SrMgH4 (space group Cmc21) by r²SCANh -> mean atomic volume 12.4 Å³ per atom
AgMg2InTe4 (space group I-4) by HSEsol -> mean atomic volume 33.1 Å³ per atom
ZrFePo (space group F-43m) by r2SCAN meta-GGA -> mean atomic volume 19.9 Å³ per atom
La2IrAu3Ga4 (space group P4mm) by r2SCAN meta-GGA -> mean atomic volume 20.4 Å³ per atom
Cd3Si13P12Cl10 (space group P31m) by r²SCAN+rVV10 -> mean atomic volume 23.7 Å³ per atom
Mg4CdZnN4 (space group I212121) by r2SCAN meta-GGA -> mean atomic volume 12.7 Å³ per atom
BaB2Se4 (space group I4/m) by r2SCAN meta-GGA -> mean atomic volume 24.1 Å³ per atom
KHgCl3 (space group P4/mmm) by r²SCAN+rVV10 -> mean atomic volume 26.3 Å³ per atom
CaZr4S8 (space group F-43m) by GGA-PBE -> mean atomic volume 24.6 Å³ per atom
TcBr3 (space group Pmmn) by r²SCAN+rVV10 -> mean atomic volume 27.3 Å³ per atom; vs measured: volume = 26.39 Å³/atom (149 K, diffraction)
KPF6 (space group R-3m) by r²SCAN0 -> mean atomic volume 12.9 Å³ per atom; vs measured: KPF6 (Pa-3): volume = 14.32 Å³/atom (diffraction)
Ta3MoB2 (space group Amm2) by r2SCAN meta-GGA -> mean atomic volume 13.1 Å³ per atom
Na2Ta5S12 (space group P31m) by r2SCAN meta-GGA -> mean atomic volume 22.6 Å³ per atom
Sc4Ta3N5 (space group P-3m1) by GGA-PBEsol -> mean atomic volume 12.2 Å³ per atom
Li2ZrPd2As2 (space group R-3m) by r2SCAN meta-GGA -> mean atomic volume 15.8 Å³ per atom
LiFe2N2 (space group Cc) by r2SCAN meta-GGA -> mean atomic volume 10.7 Å³ per atom
ZrPtSn (space group F-43m) by GGA-PBE -> mean atomic volume 22.0 Å³ per atom
Ca3LaSb3 (space group R3c) by GGA-PBEsol -> mean atomic volume 30.2 Å³ per atom
Gd12Ru2Cu3Ag2 (space group Imm2) by r2SCAN meta-GGA -> mean atomic volume 26.0 Å³ per atom
Cu4TiTe4 (space group P-42m) by r2SCAN meta-GGA -> mean atomic volume 24.2 Å³ per atom
Sr2CrMoO6 (space group Fm-3m) by r2SCAN meta-GGA -> mean atomic volume 11.9 Å³ per atom
Tm6MnBi2 (space group P-62m) by r2SCAN meta-GGA -> mean atomic volume 27.3 Å³ per atom
YSb(BO3)2 (space group P-1), no spin by GGA-PBE -> mean atomic volume 12.5 Å³ per atom
BaSn2Cl6 (space group C2/m) by optB86b-vdW -> mean atomic volume 29.7 Å³ per atom